First-principles data

InAlPSb(11-20) surface (space group P3m1, trigonal) (6.4 Å slab) was studied in PET-MAD-S 1.6 (machine-learned potential), where its surface formation energy equals 0.4 J/m2.
Within DFT (PBEsol), a neutral aluminum-site vacancy (VAl) in HfNbAlC (space group P-3m1, trigonal) (32 atoms per supercell) is found to have a density of states within about 0.4 eV of the Fermi energy of 0.446 states/eV per atom.
WSSe (space group R3m, rhombohedral) was studied in DFT (PBE), where its calculated min. direct gap equals 1.794 eV. As measured, WSSe (alloy, P63/mmc) has an optical gap of 1.77 eV (1 layer, micro-photoluminescence peak).
Within AM05, a neutral H interstitial in SnS2 (space group I-42d) (30-atom cell, Sn-rich) (remark: doubtful: it includes the strain energy of another functional's geometry) is found to have a formation enthalpy of 0.7 eV.
Within MACE-MPA-0 (machine-learned potential), gallium(III) arsenide(110) surface (4.1 Å slab) is found to have a surface formation energy of 0.5 J/m2. Experiment gives it a surface energy of 0.76 J/m² (single crystal, (110) face, double cantilever beam).
Within DFT (PBE), Y2ScNbO7 (space group Cm) is found to have a formation energy of -3.3 eV per atom.
Y4MgZnS8 (space group F-43m, cubic) was studied in r2SCAN meta-GGA (remark: doubtful: it includes the strain energy of another functional's geometry), where its formation energy equals -2.1 eV per atom.
TaVNbWO8 (space group Imm2, orthorhombic) was studied in DFT (PBEsol), where its density of states within about 0.4 eV of the Fermi energy equals 0.359 states/eV per atom.
R8 elemental tin(11-20) surface (space group R-3, rhombohedral) (slab thickness 12.7 Å, H-passivated) was studied in r2SCAN meta-GGA, where its electron affinity equals 4.2 eV.
Within DFT-LDA, a sheet of CdI2-type nickel(IV) oxide (4 monolayers) is found to have an IP of 8.3 eV.
Within DFT (PBE), a sheet of WMoS3Se (remark: doubtful) is found to have an electron affinity of 4.2 eV.
Within DFT (PBEsol), a neutral gallium-site vacancy (VGa) in luzonite-type Ga0.75In0.25P (32 atoms per supercell) (remark: doubtful: the moment doesn't fit the electron count, so bands are partly filled on this k-mesh) is found to have a net spin magnetic moment per cell of 0.774 μ_B and a maximum site-projected spin moment of 0.071 μ_B.
Within DFT-LDA, zinc-blende gallium(III) nitride(110) surface (space group F-43m, cubic) (8.0 Å slab) (remark: doubtful: it includes the strain energy of another functional's geometry) is found to have a surface formation energy of 2.1 J/m2.
Gallium substituting for zinc (GaZn) in ordered Zn0.25Cd0.75O (space group P-43m, cubic) (1/4 substitution) was studied in DFT (PBE), where its lattice parameter a equals 5.000 Å, its ⟨d⟩ from the doped site to its 4 NNs equals 1.900 Å and its relative change in volume per atom equals 0.036 %.
Within r2SCAN meta-GGA, a neutral antimony-site vacancy (VSb) (site 4 of 5) in ordered Ga0.4Al0.6Sb (space group Cm, monoclinic) (30-atom cell, μ_i = μ_i(pure element)) (remark: doubtful: it includes the strain energy of another functional's geometry) is found to have a formation enthalpy of 4.0 eV.
Within r2SCAN meta-GGA, a neutral Ge vacancy (site 2 of 7) in Ge7Si (space group Pmn21) (32-atom cell, Ge-rich) (remark: doubtful: it includes the strain energy of another functional's geometry) is found to have a formation enthalpy of 3.1 eV.
Within DFT (PBEsol), the (010) surface of Ag2PdSn (space group P21/m) (7.0 Å film) is found to have a work function Φ of 4.7 eV.
W3MoSe5STe2 (space group Pm, monoclinic) was studied in DFT (PBE), where its hole effective mass m_h* harmonically averaged over directions equals 1.031 m_e.
Within DFT (PBE), Al4P3As (space group Amm2) is found to have a formation energy of -0.6 eV per atom.
Within r2SCAN+D3(BJ), zirconium(IV) chloride (space group P2/c, monoclinic) (remark: doubtful) is found to have a mean atomic volume of 27 Å³/atom. Experiment gives it a volume of 27.82 Å³/atom (diffraction).
The (100) surface of FeAs2 (space group Pnnm) (10.5 Å film) was studied in DFT-LDA, where its work function Φ equals 5.0 eV.
The (001) surface of MoFeP (space group Pnma) (13.3 Å film) was studied in DFT (PBEsol) (remark: doubtful), where its work function Φ equals 4.3 eV.
Iodine substituting for selenium (ISe) (site 1 of 3) in a sheet of arsenic(III) selenide (doped with 16.7% iodine) was studied in SCAN (remark: doubtful), where its net spin magnetic moment per cell equals 1 μ_B.
Within DFT (PBE), AlBN2(010) surface (space group Cm, monoclinic) (6.8 Å slab) is found to have a nearest-neighbor distance averaged over all atoms of 1.569 Å, a height difference between the highest and lowest nuclei in the film of 5.669 Å and a shortest nearest-neighbor distance of 1.444 Å.